We ran HSE06 on cubic Sb1 Tc1 (space group P213) and found that its calculated minimum vertical gap between the valence and conduction bands is 1.19 eV and its calculated electronic band gap E_g with SOC included is 1.08 eV.
We ran r²SCAN on rhombohedral Al2 N6 Ta1 Zr2 (space group R-3m) (ISPIN = 1) and found that its mass density is 6.76 g cm⁻³, its cohesive energy per atom is 6.44 eV/atom and its density of states at the Fermi energy is 0.268 per eV per atom.
When orthorhombic B2 Ca1 Rh2 (space group Fddd) is calculated with r²SCAN, the V/N is 14.4 Å3/atom. As measured, it has a volume of 14.29 Å³/atom (diffraction).
When ScNiCu2 (space group Pmmn) is calculated with r²SCAN, the mass density is 7.19 g cm⁻³, the decomposition energy (negative if stable) is 44 meV/atom, the cohesive energy per atom is 4.38 eV/atom and the density of states at the Fermi energy is 0.39 per eV per atom.
When trigonal O6 Te1 Tl2 (space group P321) is calculated with HSE06, the calculated minimum vertical gap between the valence and conduction bands is 0.98 eV.
When NpB2 (space group P6/mmm) is calculated with r²SCAN, the E_form is -0.55 eV/atom.
When monoclinic Cu4 Mg3 O8 Te1 (space group C2/m) is calculated with HSE06, the net magnetization is 0.00 μB per atom.
When Ca5Ta4O15 (space group P321) is calculated with a fit to the RPA's screening (on r²SCAN's bands), the range-separation parameter is 1.41 Å⁻¹.
We ran r²SCAN on orthorhombic O8 Ti3 Zn2 (space group Cmc21) and found that its E_form is -2.78 eV/atom.
We ran the study of adsorption in HSE06+D4 (starting from r²SCAN's structures) on the triclinic copper tungstate (010) surface and found that its H2O adsorption energy (HSE06+D4) is -0.70 eV, its NH3 adsorption energy (HSE06+D4) is -1.02 eV and its E_ads(H2O) − E_ads(NH3) (HSE06+D4) is 0.31 eV.
When Ca2InNb3O10 (space group P21/m) is calculated with HSE06, the calculated band gap is 1.51 eV.
We ran r²SCAN+rVV10 on rhombohedral ordered K0.5Na1.5LiSb (space group R-3m) and found that its bulk modulus is 25 GPa.
When interstitial H in Dy2NiSn6 (space group Cmmm) is calculated with r²SCAN (remark: 4f moments left out), the single-atom hydrogen binding energy in the host is -0.34 eV, the volume occupied by a single inserted H atom is 2.4 Å^3 and the net cell magnetic moment change ΔM for one added H atom is 0.00 Bohr magnetons.
When monoclinic Bi22 Cu8 Gd1 O48 Y1 (space group C2) is calculated with r²SCAN+U, the V/N is 14.7 Å3/atom.
When HfSiTe (space group P4/nmm) is calculated with r²SCAN, the bulk modulus is 42 GPa.
When tetragonal O4 U1 Y1 (space group I41/amd) is calculated with HSE06, the calculated minimum vertical gap between the valence and conduction bands is 2.71 eV.